Calculated properties

monoclinic HfO2 (-111) surface after fluorination (18.3 × 10¹⁴ F atoms/cm²), surface Hf atom (bonded to 3 O and 4 F, and to O of the adsorbate; 2.1 Å below the adsorbate-free surface's top heavy atom) beside intact adsorbed EtOH, coverage 0.76 × 10¹⁴ cm⁻² by r²SCAN+rVV10 (remark: the surface is metastable, as it has a lower form; a bond of the surface opens) -> min. Hf-O bond distance 1.96 Å, longest Hf–O bond length 2.30 Å, min. Hf-F bond distance 2.04 Å, longest Hf–F bond length 2.42 Å, bond length between surface Hf and adsorbate O 2.23 Å
B27-titanium monoboride by RPBE -> lattice parameter a 6.1538 Å, b-axis length 3.0715 Å, lattice constant c 4.5982 Å; vs experimental value: a = 6.12, b = 3.06, c = 4.56 Å (diffraction, on the paper's own axes)
Σ5 (110)/(7-10)[001] asymmetric tilt grain boundary in bcc Mo by PBEsol (remark: the same calculation in r2SCAN missed its lab check) -> interfacial energy of the grain boundary 2.149 J m-2
underdense amorphous InGaZnO4 of density 4.75 g/cm³, Zn atom (neighbours O at 1.96, 1.97, 1.99 and 2.02 Å; nearest metal In at 2.96 Å; 2.57 Å from the defect) at interstitial H (charge +1; as a hydroxyl; nearest metals Zn at 2.6 Å, Zn at 2.6 Å and In at 3.1 Å) by r2SCAN (remark: such values missed their lab check; a learned potential made the glass; the sign means little, as η is near 1) -> ⁶⁷Zn quadrupolar coupling constant C_Q 9.4 MHz, electric-field-gradient (EFG) asymmetry η 0.99
Ca-doped polar orthorhombic ZrO2 (Pca2₁) with Ca on 3.12% of cation sites and charge-compensating vacancies on 1.56% of O sites, in-plane lattice fixed to the polar phase's (111) plane at -3% biaxial strain, most stable orientation of this phase, one Zr31CaO63 special quasirandom structure by HSE06 on r²SCAN+rVV10 geometries (remark: not checked against measurements) -> highest occupied level relative to that of the polar Pca2_1 film, aligned at the anions 0.00 eV, lowest unoccupied level relative to that of the polar Pca21 film, aligned at the anions -0.02 eV
amorphous In-Zn oxide (In:Zn = 2:1), In atom (bonded to 6 O at 2.08 to 2.27 Å), defect-free, quenched sample 1 by LAK on r²SCAN geometries (remark: such values missed their lab check, which had only other elements; a learned potential made the glass) -> ¹¹⁵In quadrupolar coupling constant C_Q 112 MHz
amorphous SiO2 with 4.1×10¹⁴ OH/cm², reaction O-H* + Mo(NtBu)2(NMe2)2 → O-Mo(NtBu)2(NMe2)* + HNMe2 (Mo(NtBu)2(NMe2)2 = bis(tert-butylimido)bis(dimethylamido)molybdenum) at a full inhibitor layer of bis(dimethylamino)dimethylsilane (bound by SiMe2(NMe2)2 + H* → SiC4H12N* + C2H7N; 2.1 per nm²), 1.45 nm² periodic slab, gas held at 10 Pa by transition-state theory on optB88-vdW//r²SCAN+rVV10 (remark: not checked against measurements; from a constrained structure, not a true saddle; one patch of a glass that a learned potential made; the slab has a lower form; with estimated vibrations) -> log10(r_net / s⁻¹) per site at 150 °C, competing reactions neglected -6.6, log10(r_net / s⁻¹) per site at 250 °C, competing reactions neglected -6.9, log10(r_net / s⁻¹) per site at 350 °C, competing reactions neglected -7.1
hydroxylated α-Al2O3(0001) termination with 15.3 μ-OH/nm², N atom (in NH2; bonded to 2 H, and to O of the surface; accepting an H bond from O) of reacted NH (turned into NH2 (with H from the slab, on O)), coverage 0.73 × 10¹⁴ cm⁻² by HSE06 ΔSCF on r²SCAN+rVV10 geometries (remark: not checked against measurements; other products may be lower) -> N 1s BE shift from N with 3 bonded H neighbors in NH3 vapor -0.94 eV
aqueous oxidation of the Si-H bond of Si-H on the dimer of a nine-atom cage cut from Si(100) and capped with H (a cluster model of silicon) by HO2⁻, stepwise oxidative pathway, 1 M etchant, 3 added explicit waters by LC-ωPBE-D3(BJ)/SMD//B3LYP-D4 (remark: this method missed its lab check; the change with temperature is unreliable) -> log10(k_Eyring/s⁻¹) per bond at 80 °C with 1 mol/L etchant -5.5
NO adsorbed on Cu(111), A = 0.9 nm² by optB88-vdW//rev-vdW-DF2 -> average chemisorption or physisorption energy per adsorbate at 1.1 per nm², negative if bound -1.20 eV, average chemisorption or physisorption energy per adsorbate at 4.4 per nm², negative if bound -1.25 eV, average chemisorption or physisorption energy per adsorbate at 6.7 per nm², negative if bound -1.21 eV, average chemisorption or physisorption energy per adsorbate at 8.9 per nm², negative if bound -1.21 eV, average chemisorption or physisorption energy per adsorbate at 11.1 per nm², negative if bound -1.16 eV, average chemisorption or physisorption energy per adsorbate at 13.3 per nm², negative if bound -1.12 eV
H-passivated Si(100)-2×1 with each dimer atom bonded to one H, reaction PH3 → PH2* + H* (opening one of the surface's Si-Si bonds), 1.18 nm² periodic slab, gas held at 10 Pa by transition-state theory on ωB97M-V//r²SCAN+rVV10 (remark: r2SCAN+rVV10 missed its lab check on sticking probabilities; the product can fall back, so it assumes a further step that takes 1 s) -> log10(r_net / s⁻¹) per site at 150 °C, competing reactions neglected -17.4, log10(r_net / s⁻¹) per site at 250 °C, competing reactions neglected -13.9, log10(r_net / s⁻¹) per site at 350 °C, competing reactions neglected -11.4, log10(r_net / s⁻¹) per site at 450 °C, competing reactions neglected -9.6
SiCl2F2* dissociation to SiCl2F* + F* on Si-terminated IrSi(011) (cell axes ordered b < a < c) by RPBE//rev-vdW-DF2 (remark: not checked against measurements) -> reaction energy E_rxn, non-interacting separate adsorbates -1.15 eV
formation of Al(N(CH3)2)2Cl* and RuCl3* from Al(N(CH3)2)2* and RuCl4* on the Al termination of RuAl(100) by r²SCAN+rVV10//rev-vdW-DF2 (remark: the same calculation in rev-vdW-DF2 missed its lab check; close to its periodic image, so may depend on the cell's size) -> Ea relative to separately adsorbed reactants 0.14 eV
clean Si(001)-(2×1) with one subsurface C atom just below the reaction site, reaction SiH3CH3(g) → SiH2CH3* + H* (dissociative adsorption) at the two atoms of one dimer (bare Si and bare Si), surface supercell of 2.36 nm² by RPBE//r²SCAN+rVV10 (remark: not checked against measurements) -> adsorption energy before reaction, E(adsorbed) − E(separated) -0.05 eV, reaction energy from separated reactants to product -1.81 eV
PH3 on the (0001) surface of ruthenium by detailed balance with unit sticking on RPBE//rev-vdW-DF2 (remark: the same calculation in rev-vdW-DF2 missed its lab check on binding energies; some starts fell apart, so it may be short-lived) -> log10 of the desorption rate constant in s⁻¹ at 200 °C 4.9, log10 of the desorption rate constant in s⁻¹ at 300 °C 6.6, log10 of the desorption rate constant in s⁻¹ at 400 °C 7.9
Ir(acac)(CO)2/O2 thermal ALD process for Ir on Ir(111), doses: 10 Pa for 2 s then 100 Pa for 10 s, with 5 s purges, acac: acetylacetonate by a mean-field microkinetic model on optB88-vdW//rev-vdW-DF2 (worse than guessing on published processes) (remark: this model missed its lab check; the model has no sink for the precursor's carbon, so any that stays limits growth; unlimited, CVD-like growth from an endless supply of gas, with solid C favoured; the outcome rests on a by-product's vapour pressure, which is very unsure) -> net Ir gain per ALD cycle at a substrate temperature of 400 °C 8.2 atoms/nm²
Ga3≡N• dangling bond near the Al2O3/GaN(0001) interface, 1.1 Å into the GaN from interface 2, the N face, (000-1), of GaN against Al2O3, total charge +1, reaction: among the atoms of N-H + H on an anion, a step that breaks N-H, Al-O, Al-O, Al-O and O-H and forms N-H, Al-O, O-Al, Al-O and O-H by r2SCAN (remark: one path at one site in one model; not checked against measurements) -> EIS relative to isolated DB⁰ + H2(g) + h⁺ at the GaN VBM -2.70 eV, energy of the final configuration relative to an isolated uncharged dangling bond, H2 in vacuum and a hole at the valence-band maximum of GaN -2.98 eV
c-boron nitride, fluorine substituting for nitrogen (F_N), 1 × 10²⁰ cm⁻³ defects in the +1 charge state, 1 unpaired electron each, at 300 K in the relaxation time approximation, excluding scattering by free carriers by r²SCAN + T-matrix and Boltzmann transport (remark: this method missed its lab check on dopants that give free carriers; the defect's scattering is probably a little low; leaves out scattering by the defect's spin or reorientation; rough, as an atom is too loosely held to be harmonic) -> frequency below which phonons carry 50% of the heat 11 THz, phonon mean free path Λ corresponding to a normalized cumulative thermal conductivity of 50% 100 nm
aluminum nitride (AlN) in No. 186, Ti on Al's site at the I1 stacking fault on (0001), q = +1 by r2SCAN -> Bader charge of Ti at the site nearest the fault plane 2.05 e, d_min(Ti–X) at the site nearest the fault plane, X = any neighboring atom 1.914 Å, titanium Bader net charge away from the fault (bulk-like site) 2.05 e, distance between Ti and its closest neighboring atom, far from the fault 1.916 Å
adsorbed Ta monomer on the p(2×2) buckled-dimer phase of clean Ge(100), adsorbate–surface reactions permitted by HSE06+D3(BJ)//r²SCAN+rVV10 (remark: the same calculation in r2SCAN+rVV10 missed its lab check; may include a change of the surface itself; it reacts with the surface, and a lower structure may well be missing) -> E_bind vs. free atom (> 0 if bound) 6.49 eV
gas-phase reaction TiBr4 + H2O → TiBr3(OH) + HBr by r²SCAN-D4//PBE0-D3(BJ) (remark: not checked against measurements; the barrier from the reactants' complex may be much higher) -> Δ‡H (one step, 298 K, from separated reactants) 33.8 kJ/mol
gas-phase reaction Al(CH3)3 + SiH(OSiH3)3 → Al(Si(OSiH3)3)(CH3)2 + CH4, second reactant: a molecular model of a hydride; surface modeled: silica by ωB97M-V//ωB97X-D3(BJ) -> Eckart-barrier tunneling enhancement factor at the highest saddle point at 100 °C 4.6, Eckart-barrier tunneling enhancement factor at the highest saddle point at 200 °C 2.3, Eckart-barrier tunneling enhancement factor at the highest saddle point at 300 °C 1.7, Eckart-barrier tunneling enhancement factor at the highest saddle point at 400 °C 1.5
gas-phase reaction W(NtBu)2(NMe2)2 + H2O → W(NtBu)2(NMe2)(OH) + HNMe2 by transition-state theory on r²SCAN-D4//PBE0-D3(BJ) (remark: not checked against measurements; the barrier from the reactants' complex may be much higher) -> log10(k′/s⁻¹), with k′ the pseudo-first-order rate constant at 100 Pa co-reactant and 200 °C -0.3, log10(k′/s⁻¹), with k′ the pseudo-first-order rate constant at 100 Pa co-reactant and 300 °C 0.0, log10(k′/s⁻¹), with k′ the pseudo-first-order rate constant at 100 Pa co-reactant and 400 °C 0.2
neutral S atom interacting with a neutral Sc atom in vacuum, lowest electronic state found, relative to the separated-atom limit by scalar-relativistic CCSD(T) (remark: not checked against measurements) -> interatomic potential energy U(r) at r = 0.45 Å 1018.8 eV, interatomic potential energy U(r) at r = 0.5 Å 766.2 eV, interatomic potential energy U(r) at r = 0.6 Å 464.5 eV, interatomic potential energy U(r) at r = 0.7 Å 301.6 eV, interatomic potential energy U(r) at r = 0.8 Å 194.4 eV, interatomic potential energy U(r) at r = 0.9 Å 121.4 eV